Calculated properties

TiHg, slab cut parallel to the (101) plane, approx. thickness 14 Å, Cd instead of the outermost Hg by PBEsol+DMFT -> theoretical band gap 0.00 eV
Mg3PtGa3Ge2 (P-62m, no. 189) by vdW-DF-C09 (remark: doubtful: it includes the strain energy of another functional's geometry) -> formation energy -0.37 eV per atom
MgZn2S3 (Imm2, no. 44) by WC -> theoretical smallest direct gap 2.298 eV
La8As5S3 (R-3m), neutral La interstitial, 32-atom cell by DFT-r2SCAN (remark: doubtful: the result may have an error that comes from the set-up or the analysis) -> largest shift of a host atom 2.548 Å
K2Ti2O5 (C2/m, no. 12), (010)-oriented surface, d_slab = 7.5 Å by vdW-DF3-opt1 -> theoretical smallest direct gap 3.685 eV
Rb2AgNbS4 (Fddd, no. 70), (010)-oriented surface, d_slab = 13.5 Å by HISS+SOC -> ionization energy 5.76 eV
MgZn4Se4Te (Cm, no. 8), neutral Li interstitial defect, 30-atom supercell, referenced to the pure elements by PET-OMAD-S (machine-learned potential) -> formation energy -0.43 eV
MgMnSe2 (P-4m2) by DFT-HSE06 -> magnetic moment 1.25 μB per atom
SrZnSb2 (I4/mmm, no. 139), neutral antisite Zn on the Sb sublattice (8-fold site), 40-atom supercell, referenced to the pure elements by PET-OMAD-S (machine-learned potential) -> formation energy 0.73 eV
ScCoP (Pnma, no. 62) by DFT (LDA) (remark: doubtful: it includes the strain energy of another functional's geometry) -> formation energy -1.27 eV per atom
Mn4ZrTiSe8 (P-1, no. 2) by PET-OMat-S (machine-learned potential) -> formation energy -0.74 eV per atom
VW (Cmmm), (100) surface, 7.7 Å film by PBEsol+DMFT -> largest lasting moment of a d shell in the paramagnet 1.198 μB, largest instantaneous moment of a d shell 2.253 μB, mass enhancement of the quasiparticles 1.592
In3Ga4As7 (R3, no. 146), neutral vacant As site (site 2 of 3), 28-atom supercell, referenced to the pure elements by DFT (LDA) (remark: doubtful: it includes the strain energy of another functional's geometry) -> formation energy 3.50 eV
Pt3In (C2/m, no. 12), neutral N interstitial defect, 32-atom supercell, Pt-rich conditions by rMS-RPBEl (remark: doubtful: it includes the strain energy of another functional's geometry) -> formation energy 3.27 eV
Sr3Zn3Ga (P-1, no. 2), (001)-oriented surface, d_slab = 14.6 Å by DFT-HSE06 (remark: doubtful: the cell's symmetry or starting geometry may have kept it from a lower structure) -> work function 3.34 eV
Cs2AuCdO (P2_1/m, no. 11) by DFT-r2SCAN -> lattice constant a 7.472 Å, lattice constant b 4.891 Å, lattice constant c 8.955 Å, density 6.239 g/cm³, mean distance to the nearest neighbour 2.553 Å, β of the conventional cell 106.0 °
Cu2MnGeSe4 (I-42m), Co substituting for Cu, 1 in 8 by DFT-HSE06 -> net spin moment of the cell 22.01 μB, largest spin moment on one atom 4.388 μB
In6GaBi2 (C2/m, no. 12), (110)-oriented surface, d_slab = 9.3 Å by DFT-PBEsol -> surface energy 0.41 J/m²
Sr4MoWO8 (Cmmm, no. 65) by DFT-PBEsol (remark: doubtful) -> formation energy -2.60 eV per atom
CoNiCuAl2 (P3m1) by DFT-r2SCAN -> density of states within about 0.4 eV of the Fermi level 0.570 states/eV per atom
L10 CoPt (P4/mmm) by WC -> density of states within about 0.4 eV of the Fermi level 1.179 states/eV per atom, spin polarisation near the Fermi level -54.45 %, largest spin moment on one atom 1.833 μB; vs measured: ordered moment = 1.7 μB (for Co, on a powder)
V2Ru (P-3m1, no. 164) by DFT-PBEsol -> bulk modulus 258 GPa
orthorhombic CsPbBr3 (Pnma, no. 62) by DFT-PBEsol -> electron effective mass 0.65 electron masses
NbIr (Pnma) by DFT-PBEsol -> volume 15.8 Å³ per atom; vs measured: NbIr (P4/mmm): volume = 15.67 Å³/atom (diffraction)